Simulation summary

[DFT (r2SCAN)] tetragonal B2NAs (space group P-4m2), at 6 GPa (remark: doubtful: the gap is so narrow that the bands may be crossed or inverted): theoretical min. direct gap = 0.098 eV
[DFT (PBEsol)] rhombohedral Li3In2 (space group R-3m): electronic density of states near the Fermi level (within about 0.2 eV) = 0.208 states/eV per atom, direction-averaged Drude plasma frequency = 5.428 eV, ab-plane unscreened plasma frequency = 5.796 eV, c-axis Drude plasma frequency = 4.604 eV, direction-averaged resistivity scaling figure of merit (ρ0λ) = 16.83 10⁻¹⁶ Ω m², ρ0λ within the basal plane = 14.88 10⁻¹⁶ Ω m²
[DFT (PBEsol)] cubic LuBr2 (space group Fm-3m) (remark: without LO-TO splitting): top zone-centre optical mode = 161 cm-1
[PBEsol+D3(BJ)] fluorite CdF2 (space group Fm-3m): conduction-band effective mass = 0.37 m_e [experimental value: electron mass = 0.4 m_e]
[DFT (PBEsol)] dolomite CaMgC2O6 (space group R-3), at 8 GPa: lattice parameter a = 4.754 Å, c-axis length = 15.13 Å, theoretical density = 3.103 g/cm³, avg. NN distance rNN = 1.462 Å, minimum first-shell distance around Ca = 2.304 Å, longest Ca–X distance (X = first-shell neighbor) = 2.304 Å [experimental value: CaMgC2O6 (dolomite, R-3) at ambient pressure: a = 4.807, c = 16.003 Å (natural crystal, Mg site 1% Ca), density = 2.87 g/cm³ (from specific gravity)]
[GW (G₀W₀@PBE)] C (space group Fd-3m), at 12 GPa: theoretical band gap = 5.63 eV [experimental value: C (diamond, Fd-3m) at ambient pressure: band gap = 5.5 eV]
[PBE+D3] tetragonal ordered Mg0.5Zn0.5Te (space group P-4m2): cell volume per atom = 31.3 Å³ per atom
[DFT (PBEsol)] tetragonal ordered Ti0.5Zr0.5C (space group I4_1/amd), same cell size and shape as HfZrC2: avg. NN distance rNN = 2.282 Å, average Ti-site bond length (6 nearest neighbors) = 2.303 Å